Simulation summary

* barium strontium calcium germanide BaSrCa2Ge2 (space group No. 31): DFT (PBEsol) (remark: doubtful: the gap is so narrow that the bands may be inverted) harmonic mean of the directional hole effective masses 0.261 m0
* CaClI (space group No. 12): HSE06+D3 (remark: without LO-TO splitting) ω_max(Γ) 239 cm-1
* In2AlPSb2 (space group I-4m2): r2SCAN meta-GGA average volume per atom 30.0 Å^3/atom
* delta-GaSe, uniaxial ε_[1-100] = +2%, ε_⊥ = 0: r2SCAN+D3(BJ) lowest zone-center optical phonon frequency (negative if imaginary) 11.67 cm-1
* Sc3Se2S (space group No. 63): SevenNet-l3i5 (machine-learned potential) G_H 35.69 GPa, Young's modulus E in the Hill approximation 93.88 GPa, maximum phonon frequency at Γ (simulation cell) 282.5 cm-1, mixing energy relative to ScS and ScSe in the P63/mmc structure -6.020 meV per atom, ν_H 0.315, longitudinal sound speed in the polycrystalline material 5.410 km s⁻¹
* CuAu-ordered InCuS2 (space group No. 115): DFT (PBEsol) G_H 26.43 GPa, Young's modulus E in the Hill approximation 71.10 GPa, elastic stiffness coefficient c11 124.1 GPa, elastic stiffness coefficient c12 41.70 GPa, elastic stiffness coefficient c13 65.01 GPa, elastic stiffness coefficient c33 97.09 GPa
* niobium tungsten titanium silicide Nb2WTiSi4 (space group No. 25): BEEF-vdW density of states N(E) averaged over approximately E_F ± 0.2 eV 0.514 states/eV per atom
* zinc-blende SnGe, +3% biaxial strain parallel to (001): GFN1-xTB (tight binding) average volume per atom 28.8 Å^3/atom
* beryllium zinc lead arsenide BeZnPb2As4 (space group No. 82): BEEF-vdW calculated bandgap energy 0.00 eV
* NiAs-type SnPt (space group No. 194): PET-OMAD-S (machine-learned potential) average volume per atom 20.0 Å^3/atom [experiment: volume = 19.81 Å³/atom (diffraction)]
* Li-Pd compound Li5Pd (space group No. 189): DFT (PBEsol) (remark: without LO-TO splitting) ω_max(Γ) 428 cm-1
* Ir4PdPt3 (space group I4/mmm): HSEsol calculated bandgap energy 0.00 eV
* HfLi2RbCsSe4 (space group No. 3): DFT (PBEsol) bulk modulus K 17 GPa
* PbCdSn2Te4 (space group P2/m): r2SCAN meta-GGA calculated bandgap energy 0.00 eV
* MgGa2Se2Te2 (space group C2), +1% biaxial strain in the (100) plane: r2SCAN meta-GGA strain-induced change in total energy 0.926 meV per atom, half-trace of the in-plane stress tensor (compression negative) 0.501 GPa
* CsBrF2 (space group No. 166): evGW0@r2SCAN calculated bandgap energy 7.45 eV
* AlCoRhNi (space group Pmmm): HSE06 hybrid DFT (remark: doubtful: it relaxed to a cell whose proportions differ from the given one's by over 8%; without LO-TO splitting) ω_max(Γ) 322 cm-1
* Zr-Ru-Ir-Al compound ZrRuIrAl (space group No. 44): optB86b-vdW (remark: doubtful: the gap is so narrow that the bands may be crossed or inverted) calculated bandgap energy 0.08 eV
* CdFrI2Cl (space group No. 123): LDA+SOC speed of sound (shear waves, polycrystal) 1.534 km s⁻¹, Debye temperature derived from elastic moduli 156.0 K
* Au2BrI (space group No. 113): rVV10 formation energy per atom -0.28 eV atom⁻¹
* Zn2Cd2STe3 (space group No. 6), in the Hg2Zn2STe3 lattice: HSE06 hybrid DFT calculated minimum direct band gap 0.881 eV
* Cd2Cs2SSe2 (space group No. 12): PET-OMAD-S (machine-learned potential) average volume per atom 32.5 Å^3/atom
* Y-In-Ga compound YIn2Ga2 (space group No. 139): r2SCAN meta-GGA density of states N(E) averaged over approximately E_F ± 0.2 eV 0.346 states/eV per atom
* potassium indium bromide K3InBr4 (space group No. 139), +3.6% biaxial strain parallel to (001): HSE06 hybrid DFT calculated minimum direct band gap 3.352 eV
* antiperovskite Mn3CuN (space group Pm-3m): r2SCAN meta-GGA (remark: not the ground state) average volume per atom 12.2 Å^3/atom
* VFeCoGe (space group F-43m), on the lattice of VFeCoSi: DFT (PBEsol) (remark: without LO-TO splitting) ω_max(Γ) 272 cm-1
* Ir-Zn compound Ir3Zn (space group No. 139): HSE06 hybrid DFT Debye temperature derived from elastic moduli 377.6 K
* titanium cobalt phosphide Ti2CoP (space group No. 38): r2SCAN meta-GGA formation energy per atom -0.84 eV atom⁻¹
* Mg-Hf-Ni compound MgHfNi2 (space group No. 225): AM05 formation energy per atom -0.34 eV atom⁻¹
* magnesium cadmium mercury selenide MgCdHg2Se4 (space group No. 121): evGW0@r2SCAN calculated bandgap energy 0.99 eV
* Mn6FeCoNi4 (space group I4/mmm): AM05 (remark: doubtful: it includes the strain energy of another functional's geometry) formation energy per atom 0.09 eV atom⁻¹
* B4PAsSb2 (space group No. 121), +1.5% biaxial strain parallel to (001): DFT-LDA strain-induced change in total energy 5.433 meV per atom, half-trace of the in-plane stress tensor (compression negative) 3.872 GPa